Computed values

yttrium molybdate (space group C2/c) | HSE06 | calculated E_g: 4.63 eV; vs experimental value: Y2Mo3O12 (phase not stated): optical gap 4.1 eV (undoped, sol-gel sample, absorbs water, optical absorption)
Sc12Fe12B48F (space group P2/m), spin polarisation off | r²SCAN | calculated E_g: 0.00 eV
alpha-germanium monotelluride (space group R3m) | QSGW | calculated E_g: 0.74 eV; vs experimental value: band gap 0.6 eV (distorted rock salt)
magnesium pyrosulfate (space group P-1) | HSE06 | calculated E_g: 7.94 eV
magnesium zinc tin oxide MgZnSnO4 (space group Imma) | r²SCAN | calculated E_g: 2.18 eV
NaBaYF6 (space group P3) | HSE06 | calculated E_g: 9.03 eV
zirconium osmium germanide Zr4Os7Ge6 (space group Im-3m) | HSE06 | calculated E_g: 0.00 eV
lead scandium selenide PbSc2Se4 (space group Pnma) | HSE06 | calculated E_g: 1.98 eV
Fe4Ni5 intermetallic (space group I4/mmm) | r²SCAN | calculated E_g: 0.00 eV
platinum tin phosphide Pt5SnP (space group P4/mmm) | r²SCAN | calculated E_g: 0.00 eV
Zr2Hg3In3 intermetallic (space group P4mm) | r²SCAN+rVV10 | calculated E_g: 0.00 eV
manganese orthotellurate (space group R-3) | HSE06 | calculated E_g: 2.69 eV; vs experimental value: optical gap 2.6 eV (from a plot for an indirect gap, at room temperature, by diffuse reflectance, on a powder)
BST50 (space group I4mm) | r²SCANh | calculated E_g: 3.11 eV; vs experimental value: Ba0.5Sr0.5TiO3 (alloy, Pm-3m): optical gap 3.05 eV (film, spin-coated at 5500 rpm on Si, annealed at 850 C, Tauc plot from reflectance)
barium digermanate (space group Cmce) | HSE06 | calculated E_g: 3.96 eV
orthorhombic antimony(III) selenide (space group Pnma) | r²SCAN+rVV10 | calculated E_g: 1.11 eV; vs experimental value: band gap 1.2 eV (300 K)
Ag2HgGeTe2Se2 (space group C2) | HSE06+D3 | calculated E_g: 0.64 eV
zinc gallium vanadium oxide ZnGa8V7O24 (space group P-3m1) | HSE06 | calculated E_g: 1.95 eV
Bi4Ge5IrO18 (space group Pm) | HSE06 | calculated E_g: 2.43 eV
CuMg2InS4 (space group Pmn21) | HSE06 | calculated E_g: 2.43 eV
ordered Ba0.5Sr0.5O (space group R-3m), start: r²SCAN | GW (G0W0 from r²SCAN) | calculated E_g: 4.63 eV
Zn16Ge15SiO48 (space group R3) | r²SCANh | calculated E_g: 4.34 eV
Ag2GeTeS2 (space group Imm2) | HSE06 | calculated E_g: 0.98 eV
Zr3Tc2Tl intermetallic (space group P-3m1) | r²SCAN | calculated E_g: 0.00 eV
magnesium zinc telluride MgZn2Te3 (space group Cc) | HSE06+D3 | calculated E_g: 2.74 eV
Cs2SbF5 (space group Cmcm) | DD-r²SCANH with spin-orbit coupling | calculated E_g: 8.45 eV
niobium telluride Nb3Te (space group Pm-3n) | HSE06 with spin-orbit coupling | calculated E_g: 0.00 eV; vs experimental value: band gap 0 eV (A15, a metal, no gap)
aluminum tin sulfide Al2SnS4 (space group Cccm) | HSE06 | calculated E_g: 2.60 eV
Ca4Ir8P7 (space group P21/m) | r²SCAN | calculated E_g: 0.00 eV
ZnSc2O4 (space group Fd-3m) | HSE06 | calculated E_g: 4.91 eV
LiLa2RuO6 (space group P21/c) | GGA-PBEsol | calculated E_g: 0.50 eV
Sc2GeN (space group P63/mmc) | HSE06 | calculated E_g: 0.00 eV
Ca2AlF7 (space group Pnma) | r²SCAN+rVV10 | calculated E_g: 8.12 eV